Simulation summary

According to r2SCAN meta-GGA, tetragonal NbWCo8 (P4/m, No. 83) has a crystal density of 10.46 g/cm^3, an average nearest-neighbor distance ⟨dNN⟩ of 2.427 Å, a unit-cell parameter a of 5.641 Å, a lattice constant c of 3.734 Å and a mean bond length between the Co site and its 12 nearest neighbours of 2.559 Å.

At the r2SCAN meta-GGA level, trigonal Sn6GePb5 (P3m1, No. 156) shows a crystal density of 6.844 g/cm^3, an average nearest-neighbor distance ⟨dNN⟩ of 2.846 Å, a unit-cell parameter a of 4.676 Å, a lattice constant c of 23.33 Å and a mean bond length between the Pb site and its 4 nearest neighbours of 2.933 Å.

According to HSE06 hybrid DFT, rhombohedral CdIn2SiO6 (R3, No. 146) (R3 ordering, 38% unlike pairs) has a crystal density of 6.953 g/cm^3, an average nearest-neighbor distance ⟨dNN⟩ of 1.905 Å, a unit-cell parameter a of 5.399 Å and a lattice constant c of 26.46 Å.

According to DFT (PBEsol), monoclinic GaIn3P3As (Pm, No. 6) has a crystal density of 4.891 g/cm^3, an average nearest-neighbor distance ⟨dNN⟩ of 2.469 Å, a unit-cell parameter a of 7.134 Å, a unit cell dimension b of 4.109 Å, a lattice constant c of 7.151 Å and an interaxial angle β in the conventional cell of 109.5 degrees.

According to DFT (PBEsol), hexagonal FeSi (P63/mmc, No. 194) (NiAs-type starting geometry) has a crystal density of 6.352 g/cm^3, an average nearest-neighbor distance ⟨dNN⟩ of 2.336 Å, a unit-cell parameter a of 2.697 Å, a lattice constant c of 6.966 Å and a shortest Fe–X distance (X any atom) of 2.336 Å. As measured, FeSi (P213) has a density of 6.1 g/cm³ (300 K).

According to r2SCAN meta-GGA, hexagonal Y3Au2Pd3 (P-62m, No. 189) has a crystal density of 9.661 g/cm^3, an average nearest-neighbor distance ⟨dNN⟩ of 2.847 Å, a unit-cell parameter a of 7.111 Å, a lattice constant c of 3.846 Å and a mean bond length between the Pd site and its 12 nearest neighbours of 3.145 Å.

At the r2SCAN meta-GGA level, monoclinic WAs2 (C2/m, No. 12) shows a crystal density of 11.21 g/cm^3, an average nearest-neighbor distance ⟨dNN⟩ of 2.522 Å, a unit-cell parameter a of 8.453 Å, a unit cell dimension b of 4.547 Å, a lattice constant c of 5.711 Å and an interaxial angle β in the conventional cell of 115.8 degrees. In experiments on WAs2 (C2/m), a = 9.085, b = 3.318, c = 7.69 Å (powder, X-ray diffraction, on the paper's own axes).

At the r2SCAN+D3(BJ) level, C2H8ClNOPb (P-1) shows a crystal density of 2.859 g/cm^3, an average nearest-neighbor distance ⟨dNN⟩ of 1.276 Å, a unit-cell parameter a of 5.107 Å, a lattice constant c of 12.16 Å and a mean bond length between the Pb site and its 2 nearest neighbours of 2.037 Å.

According to r2SCAN meta-GGA, rhombohedral FeZnGe2O6 (R3, No. 146) has a crystal density of 6.012 g/cm^3, an average nearest-neighbor distance ⟨dNN⟩ of 1.905 Å, a unit-cell parameter a of 4.983 Å, a lattice constant c of 13.96 Å and a mean bond length between the Ge site and its 6 nearest neighbours of 1.910 Å.

According to DFT (PBEsol), NbTa3Co7Cu (P3m1) has a crystal density of 12.48 g/cm^3, an average nearest-neighbor distance ⟨dNN⟩ of 2.468 Å, a unit-cell parameter a of 4.734 Å, a lattice constant c of 7.621 Å and a mean bond length between the Nb site and its 16 nearest neighbours of 2.804 Å.

At the DFT (PBEsol) level, TiMnIr (Imma) shows a crystal density of 11.62 g/cm^3, an average nearest-neighbor distance ⟨dNN⟩ of 2.530 Å, a unit-cell parameter a of 4.656 Å, a unit cell dimension b of 5.182 Å, a lattice constant c of 6.988 Å and a mean bond length between the Ti site and its 16 nearest neighbours of 2.922 Å.

According to r2SCAN meta-GGA, hexagonal Zr6GeSb2 (P-62c, No. 190) has a crystal density of 7.225 g/cm^3, an average nearest-neighbor distance ⟨dNN⟩ of 2.881 Å, a unit-cell parameter a of 7.572 Å and a lattice constant c of 7.993 Å.

According to r2SCAN meta-GGA, trigonal W3VMn8 (P3m1, No. 156) has a crystal density of 12.01 g/cm^3, an average nearest-neighbor distance ⟨dNN⟩ of 2.423 Å, a unit-cell parameter a of 4.666 Å, a lattice constant c of 7.640 Å and a mean bond length between the V site and its 16 nearest neighbours of 2.756 Å.

At the HSE06+D3 level, rhombohedral In2S3 (R-3m, No. 166) shows a crystal density of 4.480 g/cm^3, an average nearest-neighbor distance ⟨dNN⟩ of 2.563 Å, a unit-cell parameter a of 3.788 Å, a lattice constant c of 29.15 Å and a mean bond length between the In site and its 6 nearest neighbours of 2.660 Å. In experiments on In2S3 (I41/amd), the density is 4.63 g/cm³.

At the r2SCAN meta-GGA level, tetragonal Ca2VO4 (I4/mmm, No. 139) shows a crystal density of 3.888 g/cm^3, an average nearest-neighbor distance ⟨dNN⟩ of 2.010 Å, a unit-cell parameter a of 3.715 Å, a lattice constant c of 12.08 Å and a mean bond length between the Ca site and its 9 nearest neighbours of 2.568 Å.

According to DFT (PBEsol), monoclinic Cu2PbS3 (Cc, No. 9) has a crystal density of 5.790 g/cm^3, an average nearest-neighbor distance ⟨dNN⟩ of 2.315 Å, a unit-cell parameter a of 6.750 Å, a unit cell dimension b of 11.64 Å, a lattice constant c of 6.675 Å and an interaxial angle β in the conventional cell of 109.7 degrees.